DFT results

r2SCAN run on Ag3AsSe3(0001) slab (R3c) finished: surface energy = 0.24 J/m²
PET-OMat, by heating in classical dynamics run on InSc (P4/mmm), temperature: 1600 finished: temperature of its mean structure's first change of symmetry in dynamics under a universal potential = 1200 K
r²SCAN+rVV10 run on In8BiP7 (F-43m) finished: volume = 26.8 Å³ per atom
r2SCAN run on Ta3AlO9 (C2/c) finished: magnetic moment = 0.00 μB per atom
r²SCAN+rVV10 run on Na2ZrTeO6 (P21/c) finished: formation energy = -2.30 eV per atom
r²SCAN+rVV10 run on Sr2Sn(OH)8 (P21/c), (100) surface finished: ionization energy = 5.72 eV
HSE06 run on CaSrGe (F-43m) finished: theoretical band gap = 0.91 eV
r²SCAN+rVV10 run on NaBaI3 (P21/c) finished: density = 4.06 g/cm³, energy above competing phases = 79 meV/atom, cohesive energy = 3.31 eV/atom
r2SCAN run on AlMnB (C2/m) finished: magnetic moment = 0.00 μB per atom
r2SCAN run on Al3FeSc4(104) slab (P4/mmm) finished: work function = 3.78 eV
r2SCAN run on Ga2Au3Y(110) slab (Pnma) finished: surface energy = 0.93 J/m²
r2SCAN run on Y2Ir2Si (Immm), (001) surface finished: surface energy = 1.16 J/m²
r²SCAN+rVV10 run on Fe3Hf2Si(0001) slab (P6_3/mmc) finished: surface energy = 2.91 J/m²
the RPA on formation and cohesion (on r²SCAN's orbitals) run on Hg8Ba (I4/mmm) finished: cohesive energy by the RPA = 0.84 eV per atom, formation energy by the RPA = -0.282 eV per atom
r2SCAN run on AlBe4Pt (F-43m) finished: magnetic moment = 0.00 μB per atom
r2SCAN run on SnKSb (P6_3mc) finished: energy to give off solid Sb = 0.54 eV per Sb atom
r²SCAN+rVV10 run on Bi2SeS2 (Pnma) finished: volume = 26.1 Å³ per atom
r2SCAN run on CuPd3H2 (Cmmm) finished: bulk modulus = 164 GPa
r²SCAN+rVV10 run on AuLiSe2(001) slab (C2/m) finished: surface energy = 0.40 J/m²
r2SCAN run on CoLa2Ba (P-3m1) finished: density = 5.31 g/cm³, energy above competing phases = 88 meV/atom, cohesive energy = 3.61 eV/atom, states at Fermi level = 0.68 per eV per atom
r²SCAN+rVV10 run on Ag2RbBr3 (Cmcm) finished: shear modulus = 5 GPa, Young's modulus = 15 GPa
HSE06 run on BiSbTeSe2 (R3m) finished: theoretical least direct gap = 0.73 eV; vs experimental value: BiSbTeSe2 (tetradymite solid solution, R-3m): band gap 0.3 eV (77 K, scanning tunneling spectroscopy)
r2SCAN run on CoMg2Sc2(001) slab (I4/mmm) finished: surface energy = 0.83 J/m²
r2SCAN run on MgK6H8 (Fm-3m) finished: density = 1.40 g/cm³, energy above competing phases = 43 meV/atom, cohesive energy = 1.98 eV/atom